DFT results

formula & space group & system & observed & functional & remark & result \\
\hline
SnGeSSe3 & C2/m & neutral Se-on-Sn antisite, 24-atom cell, from the pure elements & - & r2SCAN+rVV10 & doubtful: it includes the strain energy of another functional's geometry & formation energy E$_f$ 2.16 eV \\
TaAlB & No. 63 & (001) surface, 7.7 Å thick & - & r2SCAN & - & electron work function 4.12 eV \\
Pd$_2$Se$_3$ & No. 60 & - & - & PBEsol & - & ΔE$_f$ -0.31 eV/atom \\
ScPtGa & No. 62 & - & a = 6.308, b = 4.334, c = 7.514 Å (Guinier powder XRD, on the paper's own axes) & r2SCAN & doubtful: the k-mesh, or the interpolation on it, may be too coarse & unit cell dimension a 6.385 Å \\
Ge7S2Se2Te3 & Cm & neutral Ge-on-Te antisite (site 2 of 3), 56-atom cell, from the pure elements & - & PET-MAD-S 1.6 (machine-learned potential) & - & formation energy E$_f$ 1.28 eV \\
Sb$_4$Te$_3$ & No. 12 & Pb replacing Sb ($\mathrm{Pb_{Sb}}$) (site 4 of 4), 1 of 24 replaced & - & rVV10 & - & energy of substitution -0.41 eV \\
Nb$_2$Ta$_2$VAl & No. 12 & - & - & PBEsol & - & D(E) averaged from about 0.4 eV below to about 0.4 eV above E$_F$ 0.962 states/eV per atom; formation energy referenced to the R$\bar{3}$m phases of Nb$_2$V$_3$Al and Nb$_2$Ta$_3$Al -6.679 meV per atom \\
CsMg$_2$Cd$_2$As$_3$ & No. 47 & Zn replacing Cd ($\mathrm{Zn_{Cd}}$), 1 of 8 replaced & - & PBEsol & - & theoretical largest gap near E$_F$ 0.629 eV; theoretical highest occupied to lowest unoccupied eigenvalue gap 0.629 eV \\
ZrTiSnS$_6$ & - & neutral Sn vacancy ($\mathrm{V_{Sn}}$) in a sheet, 36-atom supercell & - & r2SCAN & - & CBM depth below vacuum 5.79 eV \\
Pt5Ag6 & - & (100) film, about 9 Å thick ({211} on the underlying cubic axes) & - & vdW-DF-cx & - & electron work function 5.35 eV \\
BaZnO2 & Pna21 & - & - & SevenNet-l3i5 (machine-learned potential) & - & ΔE$_f$ -1.95 eV/atom \\
Sr3Ga2As4 & C2/c & neutral Ga vacancy, 36-atom cell & - & GW (G₀W₀@r2SCAN) & - & theoretical largest gap near E$_F$ 0.635 eV \\
In6Al3GaP10 & C2 & - & - & r2SCAN & - & theoretical band-gap energy 1.66 eV \\
Fe$_4$CoPd$_2$Ni & No. 123 & neutral H interstitial ($\mathrm{H_{i}}$), 32-atom supercell & - & PBEsol & - & maximum host-atom displacement 0.045 Å \\
L12 PdCu$_3$ & No. 221 & Ag replacing Pd ($\mathrm{Ag_{Pd}}$), 1 of 8 replaced & - & r2SCAN & - & D(E) averaged from about 0.4 eV below to about 0.4 eV above E$_F$ 0.307 states/eV per atom \\
BaScAuS$_3$ & No. 63 & (110) surface, 3.8 Å thick & - & HISS & doubtful: it includes the strain energy of another functional's geometry & E$_{surf}$ 0.53 J m-2 \\
V$_4$GaC$_3$ & No. 194 & S replacing C ($\mathrm{S_{C}}$) (site 1 of 2), S doping level: 5.56% & - & HSE06 & - & D(E) averaged from about 0.4 eV below to about 0.4 eV above E$_F$ 0.314 states/eV per atom \\
SrBi$_2$O$_6$ & No. 193 & neutral Bi vacancy ($\mathrm{V_{Bi}}$), relative to the pure elements, supercell of 36 atoms & - & MS0 & doubtful: it includes the strain energy of another functional's geometry & formation energy E$_f$ 8.83 eV \\
Ba2Pt6BGe & R-3m & O substituting for B, 1 in 4 & - & r2SCAN & doubtful & energy of substitution -0.10 eV \\
Sr4Zn4BiAs3F4 & I4mm & - & - & PBEsol & - & cell volume per atom 19.6 Å^3/atom \\
LaTaGe & P4/nmm & Si substituting for Ge, 1 in 8 & - & r2SCAN & - & unit cell dimension a 4.076 Å; lattice parameter c 8.444 Å; mean dopant–neighbour distance over the 8 closest atoms 2.893 Å; volumetric strain based on volume per atom -0.158 % \\
Ca$_2$AuGa & No. 225 & - & - & PBEsol & - & bulk elastic modulus 50 GPa \\
TiSn$_4$S$_5$Se$_5$ & - & neutral Se vacancy ($\mathrm{V_{Se}}$) (site 1 of 5) in a sheet, 30-atom supercell & - & HSE06 & - & CBM depth below vacuum 5.01 eV \\
In$_4$PAs$_3$ & No. 31 & (100) surface, 4.3 Å thick & - & PBEsol & - & VBM depth below vacuum 5.16 eV \\